Calculated properties

A free-standing 2D crystal of SnTeS4 (space group No. 10) (2 monolayers) was studied in HSE12s, where its calculated E_g (direct) equals 1.580 eV.

Within HSE12s, CaMgGe (space group No. 129) is found to have a calculated E_g (direct) of 0.523 eV.

IrGeP (space group No. 31) was studied in HSE06 hybrid DFT, where its calculated E_g (direct) equals 1.098 eV and its harmonic mean of the directional hole effective masses equals 0.189 m_e.

Within mBEEF, the (010) surface plane of Ag2HgGeS3Te (space group No. 8) (thickness t = 4.0 Å) is found to have a calculated E_g (direct) of 2.073 eV.

Within DFT-LDA, the (010) surface plane of K2AgAuS2 (space group No. 12) (thickness t = 12.6 Å) is found to have a calculated E_g (direct) of 1.856 eV.

The (110) surface plane of strontium hexafluorogermanate (space group No. 225) (thickness t = 8.9 Å) was studied in N12, where its calculated E_g (direct) equals 4.674 eV.

The (100) surface of CdZn2STe2 (space group I-4m2) (8.4 Å film) was studied in rMS-RPBEl, where its calculated E_g (direct) equals 1.398 eV.

Measurements on bulk GaP (F-43m) find a smallest direct gap of 2.74 eV. The (001) surface plane of gallium monophosphide (space group No. 136) (thickness t = 3.8 Å) was studied in SCAN+rVV10, where its calculated E_g (direct) equals 2.467 eV.

Within sX-LDA, the (11-20) surface of In2Al3P4Sb (space group R3m) (8.2 Å film) is found to have a calculated E_g (direct) of 1.629 eV.

The (010) surface plane of lithium metatitanate (space group No. 15) (thickness t = 12.8 Å) was studied in HSEsol, where its calculated E_g (direct) equals 3.373 eV.

Measurements on ZnMoO4 (P2/c) find an optical gap of 3.17 eV (at an unstated temperature, by optical absorption, on a powder of microcrystals). A sheet of ZnMoO4 (space group C2/c) (1 layer) was studied in HSE06 hybrid DFT, where its calculated E_g (direct) equals 4.655 eV.

MgHg2SSe2 (space group No. 36) was studied in HLE16, where its calculated E_g (direct) equals 1.390 eV.

Within DFT-LDA, a free-standing 2D crystal of H2HgNCl (space group No. 51) (2 monolayers) is found to have a calculated E_g (direct) of 1.409 eV.

The (11-20) surface plane of KBiSeTe (space group No. 160) (thickness t = 10.9 Å) was studied in GAM, where its calculated E_g (direct) equals 1.136 eV.

Within HSE06+D3(BJ), a sheet of ZrTiSnS6 (space group R3) (2 layers) (remark: doubtful: the cells may differ in a second way, such as a distortion that only some of them made, so their differences needn't come from the stated change) is found to have a calculated E_g (direct) of 1.762 eV.

Within HISS, the (100) surface plane of K2PdS2 (space group No. 71) (thickness t = 7.2 Å) is found to have a calculated E_g (direct) of 1.815 eV.